Calculated properties

DFT (PBEsol) gives substitutional Li on the Hg site (LiHg) (next to 4 Te) in Hg2ZnSTe2 (No. 156) (1 out of 8) a cell length a of 4.283 angstrom, a lattice constant c of 10.73 angstrom, a ⟨d_NN⟩ (dopant site, 4-fold coordination) of 2.640 angstrom and a per-atom volume change ΔV/V_0 of -2.519 %.
r2SCAN meta-GGA predicts that Ga6PAs4Sb (No. 8) has a cell length a of 14.99 angstrom, a b lattice parameter of 4.026 angstrom and a lattice constant c of 9.622 angstrom.
r2SCAN meta-GGA gives WRhPtNi (No. 119) a cell length a of 3.808 angstrom, a lattice constant c of 7.556 angstrom, a crystal density of 16.38 g/cm^3, an average distance from each atom to its closest neighbor of 2.682 angstrom and a min. internuclear distance of 2.682 angstrom.
r2SCAN meta-GGA predicts that N substituting for S in KScS2 (R-3m) (12.5% N) has a cell length a of 3.747 angstrom, a lattice constant c of 21.89 angstrom, a ⟨d_NN⟩ (dopant site, 3-fold coordination) of 2.086 angstrom and a per-atom volume change ΔV/V_0 of -3.536 %.
r2SCAN meta-GGA gives substitutional Sn on the Rh site (Sn_Rh) in L12 VRh3 (1 out of 24) a cell length a of 3.793 angstrom, a ⟨d_NN⟩ (dopant site, 12-fold coordination) of 2.757 angstrom and a per-atom volume change ΔV/V_0 of 1.546 %.
r2SCAN meta-GGA predicts that MoSi5C6 (No. 156) has a cell length a of 3.090 angstrom and a lattice constant c of 15.61 angstrom.
DFT (PBEsol) gives Rb2HfF6 (No. 164) a cell length a of 6.079 angstrom and a lattice constant c of 4.781 angstrom. When it is measured, a = 6.14, c = 4.82 Å (hexagonal, powder, X-ray diffraction card).
HSE06 hybrid DFT predicts that Cd4ZnS3Se2 (Cm) has a cell length a of 13.86 angstrom, a b lattice parameter of 4.150 angstrom, a lattice constant c of 10.22 angstrom, a crystal density of 4.996 g/cm^3, an average distance from each atom to its closest neighbor of 2.497 angstrom and a β (conventional cell) of 119.6 °.
r2SCAN meta-GGA gives substitutional vanadium on the Nb site in NbSi (No. 198) (1 out of 16) a cell length a of 5.025 angstrom, a ⟨d_NN⟩ (dopant site, 13-fold coordination) of 2.829 angstrom and a per-atom volume change ΔV/V_0 of -1.115 %.
r2SCAN meta-GGA gives HfNi2Si2 (No. 139) a cell length a of 3.724 angstrom and a lattice constant c of 9.620 angstrom.
r2SCAN meta-GGA predicts that substitutional Cd on the Al site (CdAl) in Ta4AlC3 MAX phase (25% Cd substitution) has a cell length a of 3.127 angstrom, a lattice constant c of 24.38 angstrom, a ⟨d_NN⟩ (dopant site, 12-fold coordination) of 3.091 angstrom and a per-atom volume change ΔV/V_0 of 0.952 %.
r2SCAN meta-GGA gives Sc6S5 (No. 12) a cell length a of 6.310 angstrom, a b lattice parameter of 10.92 angstrom and a lattice constant c of 6.320 angstrom.
r2SCAN meta-GGA gives substitutional vanadium on the Mo site in MoN2 (No. 187) (1 out of 12) a cell length a of 2.897 angstrom, a lattice constant c of 3.867 angstrom, a ⟨d_NN⟩ (dopant site, 6-fold coordination) of 2.039 angstrom and a per-atom volume change ΔV/V_0 of -0.881 %.
r2SCAN meta-GGA predicts that substitutional C on the N site (CN) (site 1 of 2) in HfNb4MoN6 (No. 146) (1 out of 24) has a cell length a of 5.157 angstrom, a lattice constant c of 16.72 angstrom, a ⟨d_NN⟩ (dopant site, 6-fold coordination) of 2.203 angstrom and a per-atom volume change ΔV/V_0 of 0.144 %.
r2SCAN meta-GGA gives BaGaGe (No. 194) a cell length a of 4.331 angstrom and a lattice constant c of 20.60 angstrom.
r2SCAN meta-GGA gives V substituting for Cr (site 2 of 2) in ScAgCr2O8 (I-4m2) (1 in 6) a cell length a of 6.922 angstrom, a lattice constant c of 6.149 angstrom, a ⟨d_NN⟩ (dopant site, 4-fold coordination) of 1.719 angstrom and a per-atom volume change ΔV/V_0 of -0.466 %.
r2SCAN meta-GGA gives Cd2Hg2SeTe3 (No. 6) a cell length a of 7.901 angstrom, a b lattice parameter of 4.583 angstrom, a lattice constant c of 7.923 angstrom and a β (conventional cell) of 109.4 °.
r2SCAN meta-GGA gives Ta4W5Mo (No. 123) a cell length a of 3.209 angstrom and a lattice constant c of 16.08 angstrom.
DFT (PBEsol) gives Cs2In3 (No. 139) a cell length a of 6.933 angstrom, a lattice constant c of 16.28 angstrom, a crystal density of 5.181 g/cm^3, an average distance from each atom to its closest neighbor of 3.256 angstrom and an average distance from Cs to its 12 nearest neighbors of 4.103 angstrom. Experiment gives Cs2In3 (I4/mmm) a = 6.91, c = 16.512 Å (diffraction).
r2SCAN meta-GGA predicts that Ge substituting for Al (next to 2 Al) in Y3CuAl3 (P-1) (1 in 12) has a cell length a of 4.401 angstrom, a b lattice parameter of 5.796 angstrom, a lattice constant c of 13.57 angstrom, a ⟨d_NN⟩ (dopant site, 2-fold coordination) of 2.613 angstrom and a per-atom volume change ΔV/V_0 of -1.045 %.
r2SCAN meta-GGA gives substitutional Sn on the Si site (SnSi) in A15 Mo3Si (1 out of 8) a cell length a of 4.913 angstrom, a ⟨d_NN⟩ (dopant site, 12-fold coordination) of 2.814 angstrom and a per-atom volume change ΔV/V_0 of 1.713 %.
r2SCAN meta-GGA predicts that Hg substituting for Zn (site 1 of 2) in ScZr5Zn4 (P4/mmm) (1 in 16) has a cell length a of 3.305 angstrom, a lattice constant c of 18.00 angstrom, a ⟨d_NN⟩ (dopant site, 8-fold coordination) of 2.969 angstrom and a per-atom volume change ΔV/V_0 of 0.879 %.
r2SCAN meta-GGA predicts that Pt substituting for Rh in ScRh2Si2 (I4/mmm) (1 in 10) has a cell length a of 3.967 angstrom, a lattice constant c of 9.821 angstrom, a ⟨d_NN⟩ (dopant site, 4-fold coordination) of 2.413 angstrom and a per-atom volume change ΔV/V_0 of 0.269 %.
DFT (PBEsol) predicts that Cs2Fe2TeI7 (P1) (close pair) (remark: not the ground state) has a cell length a of 7.274 angstrom, a b lattice parameter of 8.094 angstrom, a lattice constant c of 18.15 angstrom and a minimum distance between the two tellurium atoms of 2.741 angstrom.
HSE06 hybrid DFT predicts that stannite Cu2HgSiTe4 has a cell length a of 6.153 angstrom and a lattice constant c of 11.92 angstrom. Experiment gives Cu2HgSiTe4 (I-42m) a = 6.095 Å (tetragonal).
r2SCAN meta-GGA gives Cd substituting for Mg in MgIn2Po4 (I-4) (1 in 5) a cell length a of 6.487 angstrom, a lattice constant c of 12.93 angstrom, a ⟨d_NN⟩ (dopant site, 4-fold coordination) of 2.938 angstrom and a per-atom volume change ΔV/V_0 of 0.098 %.
r2SCAN meta-GGA predicts that P substituting for As (next to 4 Al) in GaAl2As3 (P63mc) (1 in 24) has a cell length a of 3.997 angstrom, a lattice constant c of 19.73 angstrom, a ⟨d_NN⟩ (dopant site, 4-fold coordination) of 2.401 angstrom and a per-atom volume change ΔV/V_0 of -0.456 %.
r2SCAN meta-GGA gives substitutional S on the As site (SAs) (next to 3 Al and 1 In) in In2Al2P3As (No. 160) (1 out of 6) a cell length a of 4.049 angstrom, a lattice constant c of 79.79 angstrom, a ⟨d_NN⟩ (dopant site, 4-fold coordination) of 2.529 angstrom and a per-atom volume change ΔV/V_0 of -0.260 %.
r2SCAN meta-GGA gives substitutional Bi on the P site (BiP) in Cr6AlP (No. 200) (1 out of 4) a cell length a of 4.550 angstrom, a ⟨d_NN⟩ (dopant site, 12-fold coordination) of 2.676 angstrom and a per-atom volume change ΔV/V_0 of 3.893 %.
r2SCAN meta-GGA gives MgHfCuZn (No. 216) a cell length a of 6.384 angstrom, a crystal density of 8.467 g/cm^3, an average distance from each atom to its closest neighbor of 2.764 angstrom and an average distance from Cu to its 8 nearest neighbors of 2.764 angstrom.
rVV10 predicts that BiSb3Se4Te2 (No. 8) has a cell length a of 7.369 angstrom, a b lattice parameter of 4.251 angstrom and a lattice constant c of 19.62 angstrom.
r2SCAN meta-GGA predicts that Ag3PTe4 (No. 31) has a cell length a of 8.754 angstrom, a b lattice parameter of 7.623 angstrom and a lattice constant c of 7.294 angstrom.